Calculated properties

r²SCAN+rVV10 run on Pb4Se3S (110) surface (space group P4/mmm) finished: valence band maximum below the vacuum level = 4.62 eV
r²SCAN run on CdIn2GeN4 (110) surface (space group I-42m) finished: surface energy = 1.59 J/m²
HSE06 run on monoclinic cobalt diarsenide finished: calculated lowest direct bandgap = 0.40 eV, calculated Eg (with SOC) = 0.27 eV [experiment: band gap 0.35 eV (thermal gap, approximate)]
r²SCAN run on Hf2Co7 (space group Fmmm), (011) surface finished: surface energy = 2.59 J/m²
PBEsol run on Ta3Co3C (space group Fd-3m) finished: magnetic moment per atom = 0.17 Bohr magnetons per atom
HSE06 run on Sr2H3I (space group P-3m1) finished: calculated lowest direct bandgap = 3.59 eV
r²SCAN run on CrRh6Zn5 (space group Cmmm) finished: average volume per atom = 13.3 Å3/atom
r²SCAN run on half-Heusler MnCoSb finished: average volume per atom = 16.6 Å3/atom
r²SCAN run on Au5Tl (space group P6/mmm) finished: ρ_calc = 15.66 g/cm³, energy above the lowest-energy combination of other phases = 18 meV per atom, cohesive energy Ec = 3.20 eV/atom, D(EF) = 0.47 per eV per atom
r²SCAN run on Sc5Te2 (space group Cmcm) (remark: the magnetic order is undecided) finished: magnetic moment per atom = 0.16 Bohr magnetons per atom
a learned potential, at 300 K with vibrations, on a structure that the potential relaxed and DFT didn't run on ZnWO4 (space group P2/c) finished: volume at room temperature from a machine-learned potential including vibrational effects = 11.02 Å3/atom [experiment: volume 11.07 Å³/atom (293 K, diffraction)]
r²SCAN+rVV10 run on beta-tellurium monoiodide (20-1) surface finished: surface energy = 0.13 J/m²
r²SCANh run on CaCrF5 (space group C2/c) finished: magnetic moment per atom = 0.00 Bohr magnetons per atom
diffusion Monte Carlo on cohesion (with LDA's fixed nodes) run on tristrontium aluminate (Sr3Al2O6) (space group I4/mmm) finished: E_coh (DMC) = 5.84 eV/atom
HSE06 run on PdCr2O6 (space group Pnnm) finished: calculated energy gap = 2.16 eV
r²SCAN+rVV10 run on Ba4Ti3O10 (space group Fmm2), (010) surface finished: valence band maximum below the vacuum level = 3.34 eV
r²SCAN+rVV10 run on silicon phosphide (SiP) (space group C2/m) finished: ρ_calc = 2.37 g/cm³, energy above the lowest-energy combination of other phases = -42 meV per atom, cohesive energy Ec = 4.35 eV/atom [experiment: SiP (Cmc21): density 2.4 g/cm³ (powder)]
r²SCAN run on ZrWO4 (space group I41/amd) finished: formation energy from the elements = -2.73 eV/atom
r²SCAN run on Mn3Ga2Al2 (space group I4/mmm) finished: average volume per atom = 14.3 Å3/atom
r²SCAN run on ZrNiSb (space group Pnma) finished: ρ_calc = 8.45 g/cm³, energy above the lowest-energy combination of other phases = 42 meV per atom, cohesive energy Ec = 4.98 eV/atom, D(EF) = 0.48 per eV per atom
HSE06 run on beta-K2SO4-type potassium selenate finished: calculated lowest direct bandgap = 5.99 eV
r²SCAN run on CuPt-ordered Ga2AsP finished: formation energy from the elements = -0.48 eV/atom
r²SCAN run on zinc-blende beryllium telluride (110) surface finished: ionisation energy I at the semilocal level = 5.42 eV, semi-local DFT electron affinity (EA) = 3.05 eV
r²SCAN run on double perovskite LiLa2SbO6 finished: calculated energy gap = 4.93 eV